{"formula": "Cu7Ge", "sg": "P21/m", "xc": "DFT (r2SCAN)", "mean atomic volume [Å^3/atom]": 12}
{"formula": "RbInMo2O8", "sg": "P-3m1, No. 164", "xc": "DFT (r2SCAN)", "mean atomic volume [Å^3/atom]": 19, "experimental value": "volume = 18.62 Å³/atom (diffraction)"}
{"formula": "Sc3CoSb2", "sg": "Pnma", "xc": "DFT (r2SCAN)", "mean atomic volume [Å^3/atom]": 21}
{"formula": "BaSr3", "sg": "Pm-3m, No. 221", "xc": "DFT (r2SCAN)", "mean atomic volume [Å^3/atom]": 60}
{"formula": "BiZr2O2", "sg": "P-3m1", "xc": "r2SCAN+rVV10", "mean atomic volume [Å^3/atom]": 17}
{"formula": "La2Au5Ge3", "sg": "Ibam", "xc": "DFT (r2SCAN)", "mean atomic volume [Å^3/atom]": 21}
{"formula": "RbBa2Bi3O9", "sg": "P-3m1, No. 164", "xc": "DFT (r2SCAN)", "mean atomic volume [Å^3/atom]": 16}
{"formula": "cuprite Cu2O", "xc": "DFT (r2SCAN)", "mean atomic volume [Å^3/atom]": 13, "experimental value": "volume = 12.96 Å³/atom (diffraction)"}
{"formula": "BaC2O2N4·3H2O", "sg": "P2_1/c, No. 14", "xc": "r2SCAN+rVV10", "mean atomic volume [Å^3/atom]": 10, "experimental value": "volume = 10.72 Å³/atom (200 K, diffraction)"}
{"formula": "A15 Nb3Ge", "sg": "Pm-3n", "xc": "DFT (r2SCAN)", "mean atomic volume [Å^3/atom]": 17, "experimental value": "volume = 17.25 Å³/atom (diffraction)"}
{"formula": "GaSnS3", "sg": "P-31m, No. 162", "xc": "r2SCAN+rVV10", "mean atomic volume [Å^3/atom]": 23}
{"formula": "Mg16TeSe8S7", "sg": "I-42m, No. 121", "xc": "r2SCANh", "mean atomic volume [Å^3/atom]": 25}
{"formula": "La3BiCu2O8", "sg": "Amm2", "xc": "DFT (r2SCAN)", "mean atomic volume [Å^3/atom]": 14}
{"formula": "CaMg8Hg3S12", "sg": "P1", "xc": "r2SCANh", "mean atomic volume [Å^3/atom]": 24}
{"formula": "HfTiW4", "sg": "F-43m, No. 216", "xc": "DFT (r2SCAN)", "mean atomic volume [Å^3/atom]": 18}
{"formula": "InV3O9", "sg": "P2_1/m, No. 11", "xc": "hybrid DFT (HSE06)", "mean atomic volume [Å^3/atom]": 10}
{"formula": "PbGeS3", "sg": "P2_1/c, No. 14", "xc": "r2SCAN+rVV10", "mean atomic volume [Å^3/atom]": 25}
{"formula": "Mg3ZnS4", "sg": "P-43m", "xc": "r2SCAN+rVV10", "mean atomic volume [Å^3/atom]": 22}
{"formula": "Sb", "sg": "Fm-3m, No. 225", "case": "nonmagnetic calculation", "xc": "DFT (r2SCAN)", "mean atomic volume [Å^3/atom]": 27, "experimental value": "Sb (Fm-3m): volume = 24.49 Å³/atom (diffraction)"}
{"formula": "Tb3Ir3Ga8", "sg": "Immm, No. 71", "xc": "DFT (r2SCAN)", "mean atomic volume [Å^3/atom]": 18}
{"formula": "Ni5Cu3", "sg": "R-3m, No. 166", "xc": "DFT (r2SCAN)", "mean atomic volume [Å^3/atom]": 11}
{"formula": "BeZnSi2As4", "sg": "I-4, No. 82", "xc": "hybrid DFT (HSE06)", "mean atomic volume [Å^3/atom]": 20}
{"formula": "TlAg16B15Se32", "sg": "I-4, No. 82", "xc": "DFT (r2SCAN)", "mean atomic volume [Å^3/atom]": 20}
{"formula": "BaSm2S4", "sg": "Pnma, No. 62", "xc": "r2SCAN+rVV10", "mean atomic volume [Å^3/atom]": 27, "experimental value": "volume = 26.47 Å³/atom (diffraction)"}
{"formula": "Li2Al2SiO6", "sg": "Cc", "xc": "hybrid DFT (HSE06)", "mean atomic volume [Å^3/atom]": 11}
{"formula": "WNi8", "sg": "I4/mmm, No. 139", "xc": "DFT (r2SCAN)", "mean atomic volume [Å^3/atom]": 11}
{"formula": "Hg4ZnTeS4", "sg": "I-4m2, No. 119", "xc": "r2SCAN+rVV10", "mean atomic volume [Å^3/atom]": 26}
{"formula": "Sr3Au2", "sg": "R-3, No. 148", "xc": "DFT (r2SCAN)", "mean atomic volume [Å^3/atom]": 33, "experimental value": "volume = 32.59 Å³/atom (diffraction)"}
{"formula": "Li4CuAgGe2", "sg": "R-3m, No. 166", "xc": "r2SCAN+rVV10", "mean atomic volume [Å^3/atom]": 14}
{"formula": "Ca7PtSn4Se16", "sg": "P-1, No. 2", "xc": "HSEsol", "mean atomic volume [Å^3/atom]": 27}
{"formula": "Gd3InN", "sg": "Pm-3m", "xc": "r2SCAN+rVV10", "mean atomic volume [Å^3/atom]": 23, "experimental value": "volume = 23.00 Å³/atom (diffraction)"}
{"formula": "Ag8In8OTe15", "sg": "C2", "xc": "HSEsol", "mean atomic volume [Å^3/atom]": 31}